Compound  Symmetry  System  Functional  Atomic volume [Å³ per atom]  observed
CsCl-type cadmium(II) oxide  -  -  r2SCAN  12.1  CdO (Fm-3m): volume = 12.95 Å³/atom (diffraction)
monoclinic Bi3O28PaY12  C2/m  -  r²SCANh  13.8  -
monoclinic BGe2Os2Tb2  C2/m  -  PBEsol  17.6  -
monoclinic AsIn3Se6  P21/m  spin polarisation off  r²SCAN+rVV10  25.1  -
monoclinic S31SeSi16  C2  -  B3LYP  24.1  -
suzukiite (BaO7Si2V)  -  -  r²SCAN+U  13.2  -
CaFe2O4-type BaGd2O4  -  -  HSE06  16.1  -
orthorhombic BGaMgO4  Pnma  -  r2SCAN  9.4  -
triclinic RbSb2Se4  P-1  -  r²SCAN+rVV10  30.1  -
Mg3HgTe4  I-42m  -  r²SCAN+rVV10  33.8  -
monoclinic As2STe2  P21/c  -  r²SCAN+rVV10  28.8  -
orthorhombic AuV5  Cmmm  -  r2SCAN  14.1  -
hexagonal MoSe8W3  P-6m2  -  r²SCAN+D4  20.8  -
tetragonal O8Sr3Ti3  P4/mmm  -  r2SCAN  12.7  -
tetragonal AgCuGeTe4Zn  I-4  -  HSE06+D3  27.6  -
monoclinic Ba2F10Mg3  C2/m  -  r2SCAN  13.2  -
LuIn2  Cmmm  -  r²SCAN+rVV10  23.6  -
hexagonal Ge3LaV  P63/mmc  -  PBEsol  18.7  -
monoclinic Rb5Se4Tl  P21/m  -  r²SCAN+rVV10  36.8  -
TiSn3O8  Immm  -  HSE06  11.6  -
orthorhombic C2GaSnV4  Pmmn  -  r2SCAN  12.5  -
LiSr2Cu2O2Se2  I4/mmm  -  r²SCAN+rVV10  16.7  -
cubic In5La3O12  Ia-3d  -  r2SCAN  14.9  -
orthorhombic O5Sr2Zn3  Immm  -  r2SCAN  12.9  -